DFT results

r2SCAN predicts that RhSnBr5 in #4 has a shear modulus of 4 GPa and a Young's modulus of 10 GPa. r2SCANh gives Ba3GeO in #62 a calculated least direct gap of 0.85 eV, a calculated band gap with spin-orbit coupling of 0.83 eV, a density of 5.35 g/cm³ and an energy above competing phases of -30 meV/atom. When it is measured, the optical gap is 0.58 eV (at an unstated temperature, by diffuse reflectance, on a polycrystal) and the band gap is 0.58 eV (orthorhombic inverse perovskite, ceramic, 300 K, diffuse reflectance). HSE06 gives SrBi2O4 in Pnma a calculated band gap of 2.55 eV. r2SCAN predicts that the (10-12) surface of Sc2HfN3 in P-3m1 has an adsorption energy of whole NH3 in r2SCAN of -0.78 eV. r2SCAN gives Ru5ZnAl7 in #65 a volume of 13.5 Å³/atom. r2SCAN gives Cr2Zr2SiO12 in C2/c a net moment of 0.00 μB/atom. r2SCAN predicts that the (11-1) face of Pd3B in #14 has a surface energy of 1.53 J/m2. r2SCAN predicts that the (021) face of ZrGaGe2 in #63 has a work function of 4.30 eV. r2SCAN gives Zr15Ni16Sn14Sb2 in Fmm2 an energy of formation of -0.69 eV/atom. r2SCAN predicts that CuZnGa2Si3BN8 in #7 has an electronic permittivity by r2SCAN of 5.19. r2SCAN gives Ru2PtZn2Ga4 in #139 a bulk modulus of 169 GPa. r2SCAN predicts that ordered RuGe0.5Si0.5 in #4 has a density of 9.20 g/cm³, an energy above competing phases of 12 meV/atom and a cohesive energy of 5.74 eV/atom. r2SCAN gives the (01-11) face of silver subfluoride (Ag2F) in #164 (remark: on (01−11), next to Ag and F) an energy of H2's fragments side by side in r2SCAN of 0.17 eV. r2SCAN gives Ga3O4 in P63mc a bulk modulus of 135 GPa. r2SCAN predicts that SrBi6O4(PO4)4 in #2 has a volume of 13.7 Å³/atom. In the lab, it shows a volume of 13.59 Å³/atom (293 K, diffraction). HSE06+D3 predicts that Ge2TeI2 in #166 has a volume of 30.4 Å³/atom. r2SCAN gives HfZr7Si10Se2 in #38 an energy of formation of -0.93 eV/atom. r2SCAN+rVV10 predicts that the (310) face of Ni3InN in #221 (no spin) has a work function of 4.65 eV. the study of a defect (r2SCAN, against HSE06's band edges) predicts that Sr-site Ag in Sr2PtO4 in #55 has a defect's formation energy in mid-gap, under the growth that favours it of 0.09 eV. r2SCAN predicts that the (02-27) face of Ba3Sc4O9 in #148 (remark: perhaps lowered by a distortion) has a surface energy of 1.07 J/m2. r2SCAN predicts that the (100) face of PbGe12Si11O48 in #5 has a surface energy of 1.14 J/m2. r2SCAN gives Cu at infinite dilution in Hf3VC4 in #12 a heat of solution of Cu of 1.93 eV, a heat of solution of Cu at saturation of 1.93 eV, a change of volume by one atom of Cu of 9.6 Å³ and an excess of the heat at saturation over that from the element of 0.00 eV. r2SCAN gives TiW3 in #225 a volume of 15.8 Å³/atom. r2SCAN predicts that TiVP4 in #8 has a volume of 14.5 Å³/atom.